First-principles data

r²SCAN+D3(BJ) run on Pt2Se3Te (P3m1) (remark: without LO-TO splitting) finished: highest optical phonon frequency at Γ = 222 cm-1
rVV10 run on 1T-Te2Zr (P-3m1), +4.5% uniaxial deformation along [1-100], cell otherwise fixed (remark: without LO-TO splitting) finished: highest optical phonon frequency at Γ = 193 cm-1
DFT (r2SCAN) run on MgYIr2In2 (P-3m1) (remark: without LO-TO splitting) finished: highest optical phonon frequency at Γ = 253 cm-1
DFT-PBEsol run on Al2Co3Cu (P4mm) (remark: without LO-TO splitting) finished: highest optical phonon frequency at Γ = 351 cm-1
DFT (r2SCAN) run on PbSSeSn (P2/m), -0.5% strain applied along the [100] axis (remark: without LO-TO splitting) finished: highest optical phonon frequency at Γ = 204 cm-1
r²SCAN+D3(BJ) run on S5SeTi3 (R3), with the lattice vectors of Zr3SeS5 (remark: without LO-TO splitting) finished: highest optical phonon frequency at Γ = 302 cm-1
hybrid DFT (HSE06) run on Ba2F2OSe2V2 (I4/mmm) (remark: not the ground state; without LO-TO splitting) finished: highest optical phonon frequency at Γ = 375 cm-1
DFT (r2SCAN) run on Na2O3Zr (C2/c), with the lattice vectors of Na2TiO3 (remark: without LO-TO splitting) finished: highest optical phonon frequency at Γ = 772 cm-1
DFT-PBEsol run on BrCl3KNa2Tl (Pm), (001) plane strained biaxially by -1.5% (remark: without LO-TO splitting) finished: highest optical phonon frequency at Γ = 178 cm-1
DFT (r2SCAN) run on Be2CdHgSe4 (I-4) (remark: without LO-TO splitting) finished: highest optical phonon frequency at Γ = 487 cm-1
DFT-PBEsol run on O2SSc2 (C2/c) (remark: without LO-TO splitting) finished: highest optical phonon frequency at Γ = 610 cm-1
MACE-MPA-0 (machine-learned potential) run on Ag2CO3 (P21/m), P = 5 GPa (remark: without LO-TO splitting) finished: highest optical phonon frequency at Γ = 1459 cm-1
DFT (LDA) run on AlAu2Mg (P4/mmm) (remark: without LO-TO splitting) finished: highest optical phonon frequency at Γ = 275 cm-1
r²SCAN+rVV10 run on MnSe2 (P63/mmc) (remark: not the ground state; without LO-TO splitting) finished: highest optical phonon frequency at Γ = 279 cm-1
DFT (r2SCAN) run on F2Ga2MoO8W (P-4m2), +1.6% strain applied along the [100] axis (remark: without LO-TO splitting) finished: highest optical phonon frequency at Γ = 1016 cm-1
hybrid DFT (HSE06) run on Co2InGe2 (P-3m1) (remark: without LO-TO splitting) finished: highest optical phonon frequency at Γ = 333 cm-1
DFT (LDA) run on MgO2Sn (I4mm), (100) plane strained biaxially by -0.5% (remark: without LO-TO splitting) finished: highest optical phonon frequency at Γ = 595 cm-1
DFT-PBEsol run on GeTaV (I4/mmm) (remark: without LO-TO splitting) finished: highest optical phonon frequency at Γ = 331 cm-1
rVV10 run on Te4VW (P-6m2) (remark: without LO-TO splitting) finished: highest optical phonon frequency at Γ = 278 cm-1
rVV10 run on CdI2-type HfTe2 (remark: without LO-TO splitting) finished: highest optical phonon frequency at Γ = 169 cm-1
PET-OMat-S (machine-learned potential) run on Au3Cu (Pm-3m), +2.4% shear strain between [110] and [001] (remark: without LO-TO splitting) finished: highest optical phonon frequency at Γ = 156 cm-1
SevenNet-0 (machine-learned potential) run on Ag2LaSn2Sr (P-3m1) (remark: without LO-TO splitting) finished: highest optical phonon frequency at Γ = 130 cm-1
DFT (r2SCAN) run on GeSi4 (I-4m2), P = 0.5 GPa (remark: without LO-TO splitting) finished: highest optical phonon frequency at Γ = 505 cm-1
hybrid DFT (HSE06) run on Ag2BaS2Se2Sn (C2), biaxially strained by +2% in the (001) plane, cell otherwise fixed (remark: without LO-TO splitting) finished: highest optical phonon frequency at Γ = 341 cm-1
DFT-PBEsol run on CdHgNiRh (F-43m), with the lattice vectors of CdRhNiIn (remark: without LO-TO splitting) finished: highest optical phonon frequency at Γ = 194 cm-1
DFT-PBEsol run on GaPZr2 (R-3m) (remark: without LO-TO splitting) finished: highest optical phonon frequency at Γ = 371 cm-1
PET-MAD-S 1.6 (machine-learned potential) run on Al4As3Sb (Amm2) (remark: without LO-TO splitting) finished: highest optical phonon frequency at Γ = 370 cm-1
r²SCAN+D3(BJ) run on NbPtMo2S8 (P-6m2) (remark: without LO-TO splitting) finished: highest optical phonon frequency at Γ = 453 cm-1
DFT-PBEsol run on NScZr (P-6m2), (11-20) plane strained biaxially by -0.75% (remark: without LO-TO splitting) finished: highest optical phonon frequency at Γ = 563 cm-1
DFT-PBEsol run on CsSe4TlY2 (P-6m2), +0.5% strain applied along the [0001] axis (remark: without LO-TO splitting) finished: highest optical phonon frequency at Γ = 225 cm-1
PET-MAD-S 1.6 (machine-learned potential) run on AlGe2In (P4/mmm) (remark: without LO-TO splitting) finished: highest optical phonon frequency at Γ = 199 cm-1
rVV10 run on HP1-S2Si (P21/c), +2.4% uniaxial deformation along [010], cell otherwise fixed (remark: without LO-TO splitting) finished: highest optical phonon frequency at Γ = 567 cm-1; vs experimental value: unstrained S2Si (bulk chain structure of edge-sharing tetrahedra, Ibam): highest zone-centre phonon 630 cm⁻¹ (Raman)